HSEsol gives Co$_5$Cu$_2$ (space group Immm, #71) a density of states within about 0.2 eV of the Fermi level of 0.275 states/eV per atom, a spin polarisation near the Fermi level of -30.43 % and a largest spin moment on one atom of 2.096 μB.
In experiments on unstrained MnO2 (P42/mnm), the ordered moment is 2.34 μB (for Mn). DFT (LDA) predicts that MnO2 (space group Pnnm) (+0.5% biaxial strain in the (001) plane) has a density of states within about 0.2 eV of the Fermi level of 0.257 states/eV per atom and a largest spin moment on one atom of 2.574 μB.
hybrid DFT (HSE06) gives Zr2Al3Ni (space group R-3m) (on the lattice of Zr2Fe3Ni) a density of states within about 0.2 eV of the Fermi level of 0.624 states/eV per atom.
rMS-RPBEl gives LaLuP2 (space group R-3m) a density of states within about 0.2 eV of the Fermi level of 0.091 states/eV per atom.